Calculated properties

tetragonal Mn₂Si₅ (P4/mmm, tetragonal)
functional: PBE
mass density: 4.370 g cm⁻³
average nearest-neighbor distance: 2.373 angstrom
unit cell dimension a: 2.734 angstrom
c lattice constant: 25.45 angstrom
mean first-shell distance at the Mn site: 2.454 angstrom

rhombohedral AlBSb₂ (R3m, rhombohedral)
functional: PBEsol
mass density: 4.981 g cm⁻³
average nearest-neighbor distance: 2.386 angstrom
unit cell dimension a: 4.001 angstrom
c lattice constant: 20.30 angstrom
mean distance d_avg of the 4 nearest atoms from the Al site: 2.593 angstrom

monoclinic ordered Ga₀.₅Al₀.₅As (Cm, monoclinic)
functional: PBE
mass density: 4.337 g cm⁻³
average nearest-neighbor distance: 2.480 angstrom
unit cell dimension a: 21.01 angstrom
unit cell dimension b: 4.050 angstrom
c lattice constant: 6.658 angstrom
β (conventional cell): 90.00 deg

trigonal ordered Cd₀.₅Zn₀.₅S (P3m1, trigonal)
functional: PBEsol
mass density: 4.591 g cm⁻³
average nearest-neighbor distance: 2.393 angstrom
unit cell dimension a: 3.933 angstrom
c lattice constant: 19.59 angstrom
mean distance d_avg of the 4 nearest atoms from the S site: 2.425 angstrom

tetragonal As₂Ga₅P₂Sb (I-4m2, tetragonal)
functional: PBEsol
mass density: 4.997 g cm⁻³
average nearest-neighbor distance: 2.428 angstrom
unit cell dimension a: 4.005 angstrom
c lattice constant: 28.27 angstrom
mean distance d_avg of the 4 nearest atoms from the Ga site: 2.453 angstrom

cubic Co₆MnO₈ (Fm-3m, cubic)
functional: PBE
remark: not the ground state
mass density: 5.923 g cm⁻³
average nearest-neighbor distance: 2.020 angstrom
unit cell dimension a: 8.442 angstrom
mean distance d_avg of the 6 nearest atoms from the Co site: 2.116 angstrom

TeZn, biaxially strained by +2% in the (001) plane
functional: PBEsol
mass density: 5.655 g cm⁻³
average nearest-neighbor distance: 2.641 angstrom
minimum first-shell distance around Te: 2.641 angstrom
maximum distance from Te to its first-shell neighbors: 2.641 angstrom
out-of-plane strain normal to (001): -2.329 %
expt.: unstrained TeZn (F-43m): density = 5.51 g/cm³ (300 K)

cubic Laves phase Co₂Ti
functional: PBEsol
mass density: 7.855 g cm⁻³
average nearest-neighbor distance: 2.447 angstrom
unit cell dimension a: 6.544 angstrom
mean distance d_avg of the 16 nearest atoms from the Ti site: 2.743 angstrom
expt.: a = 6.706 Å (Co2Ti(c), cubic)

tetragonal AlIn₂N₂Sb (I-4m2, tetragonal)
functional: PBE
mass density: 5.960 g cm⁻³
average nearest-neighbor distance: 2.232 angstrom
unit cell dimension a: 3.267 angstrom
c lattice constant: 21.22 angstrom
mean distance d_avg of the 4 nearest atoms from the N site: 2.052 angstrom

cubic CsO₆W₂ (Fd-3m, cubic), biaxially strained by -2% in the (001) plane
functional: PBEsol
mass density: 7.387 g cm⁻³
average nearest-neighbor distance: 2.054 angstrom
minimum first-shell distance around O: 1.905 angstrom
maximum distance from O to its first-shell neighbors: 1.924 angstrom
out-of-plane strain normal to (001): 1.399 %

rock-salt IRb
functional: PBEsol
mass density: 3.627 g cm⁻³
average nearest-neighbor distance: 3.650 angstrom
unit cell dimension a: 7.300 angstrom
mean distance d_avg of the 6 nearest atoms from the I site: 3.650 angstrom
expt.: density = 3.57 g/cm³, a = 7.34 Å (298 K)

hexagonal SV (P-6m2, hexagonal)
functional: r²SCAN
mass density: 5.241 g cm⁻³
average nearest-neighbor distance: 2.378 angstrom
unit cell dimension a: 3.143 angstrom
c lattice constant: 3.074 angstrom
mean distance d_avg of the 6 nearest atoms from the V site: 2.378 angstrom
expt.: SV (phase not stated): density = 4.89 g/cm³ (specific gravity)